Simulation summary

Compound  Symmetry  measured  Theory  Result
PdLi2NaH3  P4/mmm  -  r²SCAN  formation energy -0.39 eV per atom
ScCa2AsS2  I4/mmm  -  r²SCAN  density 3.30 g/cm³
Na3BF6  P2_1/m  -  r2SCAN+rVV10  static dielectric constant 5.5
ZnCdNa2P2  P2_1/m  -  HSE06  calculated least direct gap 1.30 eV; density 4.08 g/cm³; energy above competing phases 13 meV/atom
Cu3Mo2O9  P-1  -  derived from harmonic phonons (r2SCAN, with PBEsol+U's Born charges)  harmonic heat capacity per volume at 298 K by r2SCAN 2.33 MJ/(m³·K)
K2SiOTe2  Cmc2_1  -  r²SCAN  density 3.24 g/cm³; cohesive energy 3.74 eV/atom
Hg3AsSe4Br  P6_3mc  band gap 2.1 eV (optical absorption)  HSE06+D3  calculated band gap 1.89 eV
cubic strontium zirconate  Pm-3m  -  HSE06  calculated band gap 4.88 eV
As8O11  P1  -  r²SCAN  volume 17.2 Å³ per atom
VZnRbO4  Pna2_1  -  r²SCAN  density 3.73 g/cm³; energy above competing phases -24 meV/atom; cohesive energy 4.92 eV/atom
CsCa2V3O10  P4/mmm  -  r²SCAN  electron effective mass 0.40 electron masses
W2Sb3O12B  P1  -  r²SCAN  calculated Kane energy of the transition across the least direct gap 0.03 eV